DFT results

In the lab, Cs2ZrF6 (P-3m1) shows a volume of 19.81 Å³/atom (diffraction).
Q: What does PET-OMat-S (machine-learned potential) give for Cs$_2$ZrF$_6$ (P$\bar{3}$m1)?
A: The volume is 21 Å³ per atom.

Task: estimate the MS2 result for ordered VGe$_{0.25}$Sn$_{0.75}$ (P2/m) (remark: doubtful: it includes the strain energy of another functional's geometry).
Answer: formation energy 0.2 eV per atom

Q: What does SevenNet-0 (machine-learned potential) give for Mg2OsH6 (Fm-3m) (-1% biaxial strain in the (111) plane)?
A: The volume is 8 Å³ per atom.

Experiment gives Fe (Im-3m) a bulk modulus of 170 GPa (α).
Task: estimate the LDA result for bcc Fe.
Answer: bulk modulus 250 GPa

When NbPS (Immm) is measured, a = 3.438, b = 4.725, c = 11.88 Å (diffraction, on the paper's own axes) and the density is 5.29 g/cm³ (powder).
Q: What does GGA-PBEsol give for NbPS (Immm)?
A: The lattice constant a is 3.396 Å, the lattice constant b is 4.684 Å, the lattice constant c is 11.89 Å, the density is 5.476 g/cm³, the mean distance to the nearest neighbour is 2.448 Å and the shortest distance from P to its first shell of neighbours is 2.223 Å.

Q: What does PET-OMat-S (machine-learned potential) give for TaO2F (P42/mmc) (+3% biaxial strain in the (001) plane)?
A: The energy relative to the unstrained cell is 36.43 meV/atom and the mean in-plane stress, positive in tension is 11.76 GPa.

Q: What does GFN1-xTB (tight binding) give for HfGeSi$_4$N$_8$ (R3m) (-1% biaxial strain in the (10-10) plane)?
A: The hole mass (harmonic mean over directions) is 1.079 m_e, the energy relative to the unstrained cell is 2.796 meV/atom and the mean in-plane stress, positive in tension is -4.718 GPa.

Experimentally, Zr0.5Ti0.5O2 (alloy, Pbcn) has a band gap of 3.65 eV (diffuse reflectance at room temperature).
Task: estimate the r²SCANh result for ordered Zr$_{0.5}$Ti$_{0.5}$O$_2$ (P2$_1$).
Answer: theoretical smallest direct gap 3.831 eV

Task: estimate the GFN1-xTB (tight binding) result for ordered In$_{0.25}$Ga$_{0.75}$N (Cm) (+3% biaxial strain in the (100) plane).
Answer: energy relative to the unstrained cell 13.73 meV/atom and mean in-plane stress, positive in tension 5.036 GPa

Task: estimate the GFN1-xTB (tight binding) result for ordered Ge$_{0.2}$Si$_{0.8}$C (I$\bar{4}$m2) (-1.2% uniaxial strain along [110]).
Answer: volume 11 Å³ per atom

Q: What does HSE06@PBE give for an isolated sheet of MoS$_2$ (+3.6% biaxial strain in its plane)?
A: The theoretical band gap is 1.4 eV.

Experiment gives SiO2 (P42/mnm) an optical gap of 8.75 eV (single crystal, 290 K, optical absorption threshold).
Task: estimate the MS2 result for alpha-cristobalite SiO2 (P41212).
Answer: theoretical smallest direct gap 6.011 eV

Task: estimate the LDA result for LiRh (P-6m2).
Answer: density of states within about 0.2 eV of the Fermi level 0.728 states/eV per atom and mean Fermi velocity 4.512 10⁵ m/s

Task: estimate the GGA-PBEsol result for ordered Hf$_{0.2}$Ti$_{0.8}$N (C2/m).
Answer: lattice constant a 10.01 Å, lattice constant b 3.026 Å, lattice constant c 7.400 Å, density 7.477 g/cm³, mean distance to the nearest neighbour 2.085 Å and β of the conventional cell 119.4 °

Q: What does GFN1-xTB (tight binding) give for GaAlP2 (P-4m2) (+1% biaxial strain in the (001) plane)?
A: The energy relative to the unstrained cell is 1.433 meV/atom and the mean in-plane stress, positive in tension is 1.023 GPa.

Task: estimate the GGA-PBEsol result for ordered Ga$_{0.5}$Al$_{0.5}$P$_{0.75}$As$_{0.25}$ (Pm).
Answer: volume 21 Å³ per atom